DFT results

PBEsol gives the (11-20) facet of yttrium disilicide (space group P6/mmm, no. 191) (d_slab = 4.1 Å) an E_vac − EF of 4.36 eV. As measured, YSi2 (phase not stated) has a work function of 3 eV. PBE predicts that SnGe2S2Te (space group P3m1) has a cell parameter a of 4.048 Å, a unit-cell parameter c of 10.57 Å, a mass density of 5.043 g/cm³, a mean nearest-neighbor separation of 2.722 Å and an average nearest-neighbor distance around S (CN = 3) of 2.674 Å. PBE predicts that a neutral Ti vacancy in B2 TiOs (space group Pm-3m) (32-atom cell, Os-rich) has an energy of formation of 3.61 eV. r2SCAN gives the (010) facet of nickel monosilicide (space group Pmmn, no. 59) (d_slab = 11.5 Å) (remark: doubtful: it includes the strain energy of another functional's geometry) a γ_surf of 1.79 J/m2. MACE-MPA-0 (machine-learned potential) predicts that Ag replacing Hg in Cd₃HgS₄ (space group Amm2, no. 38) (1 of 4 replaced) has a substitution energy of 0.38 eV. PBE gives a neutral C-site vacancy in ZrNbC₂ (space group R-3m, no. 166) (vs. pure elements, 28 atoms/cell) an energy of formation of 0.48 eV. PBEsol predicts that an isolated sheet of MoSeTe has a cell parameter a of 3.380 Å, a mean nearest-neighbor separation of 2.585 Å, a distance between the outermost atomic planes of 3.469 Å and an average nearest-neighbor distance around Se (CN = 3) of 2.529 Å. LDA predicts that Fe₂AlGaF₁₀ (space group C2/m, no. 12) has a maximum local spin moment of 3.615 μB and a ΔH_mix relative to FeAlF₅ (Immm) and FeGaF₅ (Immm) of -1.579 meV atom⁻¹. PBEsol gives the (11-20) facet of Sc₂GaAlN₄ (space group P3m1, no. 156) (d_slab = 5.0 Å) a γ_surf of 1.68 J/m2. PBEsol predicts that the (11-20) facet of ilmenite-type lithium metaniobate (d_slab = 5.2 Å) has a γ_surf of 0.59 J/m2. PET-OMat-S+D3(BJ) (machine-learned potential) gives a sheet of SnPtS2Se2 (space group C2/m) (1 layer) a cleavage energy Ecl of 0.37 J/m2. HSE06@PBE gives B substituting for C in LiC (space group Immm) (under -1.5% of biaxial strain in the (100) plane, 1 in 16) a computed E_gap (HOMO-LUMO) of 1.807 eV and a maximum local spin moment of 0.138 μB. PBE+D3(BJ) gives a neutral F-site vacancy (site 3 of 4) in Mg₃CdF₈ (space group P2/m, no. 10) (vs. pure elements, 24 atoms/cell) (remark: doubtful) an energy of formation of 5.02 eV. HSE06@PBE predicts that Ga₂TeSe (space group R3m, no. 160) has a computed smallest direct gap of 0.750 eV. As measured, GaTe0.5Se0.5 (alloy, monoclinic, C2/m) has a band gap of 1.8 eV (nanostructure, photoluminescence). PBEsol predicts that Pb₄HfSnSb₂O₁₃ (space group Cm, no. 8) has an electron effective mass m* of 0.31 m₀. LDA predicts that MoPt (space group Pmma) has a N(E) within ~0.2 eV of EF of 0.727 states/eV per atom. PET-OMat-S (machine-learned potential) gives the (101) surface of L10 PtPd (space group P4/mmm) (13.5 Å film) a γ_surf of 1.44 J/m2. PBE predicts that Ga substituting for Cd in α-CdSO4 (space group Pmn21) (1 in 4) has a computed largest spacing between adjacent energy levels near the Fermi level of 1.582 eV and a computed E_gap (HOMO-LUMO) of 0.000 eV. PBE predicts that the (100) facet of Y₂ScInN₄ (space group I4/mmm, no. 139) (d_slab = 11.9 Å) has an ionization energy of 3.46 eV. PBEsol gives the (10-10) facet of 4H-carborundum (space group P6₃mc, no. 186) (8.0-Å-thick slab passivated with hydrogen) an ionization energy of 5.01 eV. PET-MAD-S 1.6 (machine-learned potential) gives the (11-20) facet of scandium monophosphide (space group P6₃/mmc, no. 194) (d_slab = 5.5 Å) a γ_surf of 1.62 J/m2. EAM (force field) gives hcp nickel (space group P6₃/mmc, no. 194) a volume of 11.0 Å³/atom. In experiments on Ni (Fm-3m), the volume is 10.94 Å³/atom (diffraction). r2SCAN gives β-trisilicon tetranitride (space group P6₃/m, no. 176) a cell parameter a of 7.604 Å, a unit-cell parameter c of 2.905 Å, a mass density of 3.202 g/cm³, a mean nearest-neighbor separation of 1.731 Å and a minimum nearest-neighbour distance of 1.729 Å. In the lab, it shows a = 7.608, c = 2.91 Å (β) and a density of 3190 kg/m³ (β, theoretical pore-free density). GFN1-xTB (tight binding) gives GeCSi₆ (space group Cm, no. 8) a computed bandgap of 0.00 eV.